Cs2Se3S (P21/c) by r²SCAN+rVV10 => net magnetization 0.0 μB per atom
Y2MnIr5B2 (P4/mbm), elements: metals by DFT (r2SCAN) => formation energy of the most stable exchange antisite pair 1.63 eV
Na<sub>4</sub>Ag<sub>4</sub>GaAl<sub>7</sub>O<sub>16</sub>(100) surface (P1) by DFT (r2SCAN) => γ<sub>surf</sub> 1.2 J/m2
ScHfB<sub>3</sub>(001) surface (Cmcm) by DFT (r2SCAN) => γ<sub>surf</sub> 3.1 J/m2
Ag<sub>4</sub>ScSn<sub>3</sub>Te<sub>8</sub> (R-3m) by DFT (r2SCAN) => bulk elastic modulus 51 GPa
NaAgSc<sub>2</sub>O<sub>4</sub> (P2/m) by hybrid DFT (HSE06) => calculated bandgap energy 3.7 eV
D0a MoNi<sub>3</sub>(001) surface, nonmagnetic calculation by DFT (r2SCAN) => workfunction 4.9 eV
Ba2LuHfHO5 (Pma2) by DFT (r2SCAN) => formation energy per atom -3.2 eV atom⁻¹
Zr2CuZn2Al (C2/m) by DFT-PBEsol => site magnetic moment (max.) 0.41 μ_B, spontaneous magnetization 0.17 T, abs(P(E<sub>F</sub>)) 29 %, energetic preference for ferromagnetism over the lowest-lying alternative ordering 10 meV per magnetic atom
Cu<sub>2</sub>ReCl<sub>6</sub> (Pnn2) by r²SCAN+rVV10 => crystal density 4.51 g/cm^3, energy relative to competing phases 29 meV/atom, E<sub>coh</sub> 3.48 eV atom⁻¹
Ba7Pt5 (C2/m) by DFT (r2SCAN) => net magnetization 0.0 μB per atom
Mo<sub>2</sub>C(110) surface (Pbcn) by DFT (r2SCAN) => γ<sub>surf</sub> 3.0 J/m2
Na<sub>4</sub>Lu<sub>3</sub>In(P<sub>2</sub>S<sub>6</sub>)<sub>4</sub> (R3) by r²SCAN+rVV10 => atomic volume 23 Å^3/atom
CuTa<sub>23</sub>N<sub>12</sub> (Pm), nonmagnetic calculation by DFT (r2SCAN) => calculated bandgap energy 0.0 eV
ScGeSe<sub>3</sub> (Cmc2<sub>1</sub>) by r²SCAN+D4 => atomic volume 24 Å^3/atom
Li<sub>5</sub>ScF<sub>8</sub> (P4<sub>3</sub>32) by DFT (r2SCAN) => shear modulus G 26 GPa, modulus of elasticity 67 GPa
NbSbO<sub>4</sub> (Pnna) by DFT (r2SCAN) => crystal density 5.58 g/cm^3, energy relative to competing phases -30 meV/atom, E<sub>coh</sub> 5.69 eV atom⁻¹; vs expt.: NbSbO4 (stibiocolumbite, Pna21): density 5.728 g/cm³ (calculated from X-ray cell)
Sr<sub>3</sub>Ti<sub>4</sub>O<sub>11</sub> (Cmmm) by DFT (r2SCAN) => net magnetization 0.0 μB per atom
Nb<sub>4</sub>XeF<sub>22</sub> (P1) by r²SCAN+rVV10 => self-trapping energy E<sub>ST</sub> of a hole 1.46 eV, hole polaron level above the VBM 3.76 eV
CaNiVO<sub>5</sub> (C2/c) by r²SCAN+U => formation energy per atom -2.3 eV atom⁻¹
TlDyTe<sub>2</sub> (R-3m) by r²SCAN+rVV10 => bulk elastic modulus 37 GPa
Ca<sub>5</sub>Bi<sub>2</sub>Se<sub>2</sub> (C2/m) by r²SCAN+rVV10 => crystal density 4.26 g/cm^3, energy relative to competing phases 206 meV/atom, E<sub>coh</sub> 3.82 eV atom⁻¹
Ba<sub>20</sub>Ca<sub>20</sub>Mg<sub>18</sub>Al<sub>3</sub>P<sub>39</sub> (Cm) by LAK => formation energy per atom -1.2 eV atom⁻¹
β-Cu<sub>2</sub>V<sub>2</sub>O<sub>7</sub>(11-1) surface by r²SCAN+U+rVV10 => γ<sub>surf</sub> 0.7 J/m2
Sc<sub>4</sub>Cr<sub>5</sub>MoO<sub>24</sub> (P1) by r²SCAN+rVV10 => net magnetization 0.0 μB per atom
Mo<sub>4</sub>ZnSnB<sub>4</sub> (C222) by DFT (r2SCAN) => atomic volume 13 Å^3/atom
Eu<sub>2</sub>B<sub>2</sub>O<sub>5</sub> (P2<sub>1</sub>/c) by hybrid DFT (HSE06) => calculated minimum direct band gap 2.22 eV, calculated band gap with SOC 2.01 eV
CsLiTe (P4/nmm) by r²SCAN+rVV10 => formation energy per atom -1.3 eV atom⁻¹
NaCaHO (Pm) by DFT (r2SCAN) => formation energy per atom -1.7 eV atom⁻¹
FeCu (P4/nmm) by DFT (r2SCAN) => site magnetic moment (max.) 2.92 μ_B, spontaneous magnetization 1.42 T, abs(P(E<sub>F</sub>)) 64 %, energetic preference for ferromagnetism over the lowest-lying alternative ordering 54.3 meV per magnetic atom; vs expt.: Fe0.5Cu0.5 (alloy, Fm-3m): ordered moment 2.35 μB (for Fe, low-temperature saturation magnetization); FeCu (alloy, Fm-3m): saturation moment per atom 1.162 μB (0 K, saturation magnetization)
PdSn<sub>2</sub>(111) surface (Fm-3m), slab: large by RPBE => C adsorption energy (RPBE) 4.43 eV, CH<sub>3</sub> adsorption energy (RPBE) 0.90 eV, energy of adsorption of C minus that of CH<sub>3</sub> using the Hammer–Hansen–Nørskov revised PBE (RPBE) functional 3.53 eV
Ba<sub>3</sub>Rh<sub>2</sub>O<sub>9</sub> (P6<sub>3</sub>/mmc), ion: Cu, by: interstitial, directions: 1 by r²SCAN (on a learned potential's structures, which DFT didn't relax again where its forces were small, with any size correction from that potential's own relaxations) => interstitial Cu migration barrier along the lowest-energy path 2.71 eV